Heusler Co2NbSn(111) slab, Nb-terminated, with Co beneath and, on the other side, Co-terminated, with Sn beneath / r²SCAN / γ_avg 2.15 J/m2 / azimuthally averaged mean surface stress (tensile > 0) 1.6 N/m
monoclinic P4Ru(001) slab, terminated by 2 P, with P beneath, from the bulk band edges / HSE06 / ionization potential (IP) 5.89 eV
wurtzite GaN, Zr diffusing interstitially, +2 charge state / RPA+ on HSE06's orbitals (remark: this method missed its lab check) / migration energy barrier Em within the (0 0 1) plane 1.63 eV
AlTiN2 (P4/mmm), (100) surface, ending in half a plane of TiN over AlN / r²SCAN / mean tensile surface stress (τ11 + τ22)/2 1.9 N/m
TlGaTe2 (thallium gallium telluride) (I4/mcm), (110) surface plane, terminated by half a layer of Tl, with Te beneath / r2SCAN+rVV10 / shift of the outer Tl atoms toward the vacuum, relative to the slab midplane -0.37 Å
melilite-type Be2F7LiNa2(110) slab, terminated by half a layer of Li, with 2 F beneath, from the bulk band edges / HSE06 / ionization potential (IP) 9.93 eV
C5H10Ag2N4S2 (P2/c) / r2SCAN+rVV10 / V/N 11.3 Å³/atom; vs measured: volume = 11.71 Å³/atom (293 K, diffraction)
LiVO(PO4) (Pnma), (001) surface, ending in half a plane of O over V, O, P, Li2O4, P, O, V and 4 O, from the bulk band edges / HSE06 / E_vac − E_CBM 3.43 eV
wurtzite CdS (P63mc), neutral S vacancy, S-rich / r2SCAN+rVV10 / formation energy without structural relaxation 3.79 eV / change in total magnetic moment 0.0 μ_B
La3FeInS7 (lanthanum iron indium sulfide) (P6_3), (10-10) surface plane, terminated by half a layer of Fe, with S, S, S, La, LaS, InS, La, S, S, S, S, La, InS, LaS, La, S, S, S, 2 Fe and S beneath, from the bulk band edges / r²SCAN / ionization potential (IP) 4.93 eV
Y3VO6 (yttrium vanadium oxide) (R-3), (11-20) surface plane, O-terminated, with 2 Y beneath, from the bulk band edges / r2SCAN+U / E_vac − E_CBM 2.71 eV
h-BN (P6_3/mmc), (Mg_{B} + B_{N}) complex / HSE06 (remark: B_N(+1) may not be converged) / E_bind for (B_{N}–Mg_{B})^+2 formed from B_{N}^+1 + Mg_{B}^+1 (isolated defects minus complex) 6.50 eV
low-temperature monoclinic BaBiO3 (P21/c), (001) surface, ending in O over 2 Ba, from the bulk band edges / r²SCAN / E_vac − E_CBM 2.34 eV
NO2Zr6(011) slab (Pnnm), Zr2O-terminated, with Zr2N beneath / r²SCAN / shift of the outer Zr atoms toward the vacuum, relative to the slab midplane -0.09 Å / shift of the outer O atoms toward the vacuum, relative to the slab midplane -0.15 Å
BaGaF5 (barium gallium fluoride) (P2_12_12_1), Va_{F}, 4a site at (0.12, 0.65, 0.17) / DD-RSH-CAM / (−1/+1) level relative to the valence band maximum 9.61 eV / (−1/+1) level's depth below the conduction band minimum 2.84 eV
MgTi4N5 (Immm), (001) surface, ending in half a plane of MgN over TiN / r²SCAN / surface energy 2.05 J/m2
Ir0.25Rh0.75Si (Pnma), random alloy / r²SCAN / E_f -0.82 eV/atom
Mg3TeO6 (R-3), Mg vacancy, in the growth that favours it most / r2SCAN with HSE06 band edges / formation energy with the Fermi level at midgap 2.96 eV
AlBaFO4Sr2(112) slab (I4/mcm), terminated by half a layer of Ba2Sr2O2, with 2 O beneath, from the bulk band edges / HSE06 / E_vac − E_CBM -2.57 eV
Cd3BeS4 (I-42m), Pr on Cd's site, site 2a at 0 0 0, in the growth that favours it most / r2SCAN with HSE06 band edges / formation energy at the VBM for charge state +1 -0.68 eV / formation energy at the VBM for charge state 0 2.00 eV / formation energy at the VBM for charge state -1 5.50 eV
Sr-Ni compound Sr2Ni3 (P-3m1) / r2SCAN+rVV10 / V/N 24.6 Å³/atom
Rb2SSb2Se3 (P1), N_{Se}, Wyck. 1a, frac. coords. 0.8 0.63 0.46, most defect-favoring growth limit / r2SCAN+rVV10 with HSE06 band edges (remark: further charges may be stable) / formation energy with the Fermi level at midgap 2.66 eV
alpha-quartz O2Si (P3_221), (K_{i} + Zr_{Si}) complex / HSE06 (remark: the host may rearrange around Zr_Si–K_i(-1); Zr_Si–K_i(-1) may not be converged) / net spin moment at charge -1 0 μ_B
Mg0.625Cu0.375O (Fm-3m), random substitutional alloy / HSE06 (remark: The cell didn't keep the structure that is given, since it was strained by 5%, so its values are those of a distorted form) / theoretical electronic band gap 3.08 eV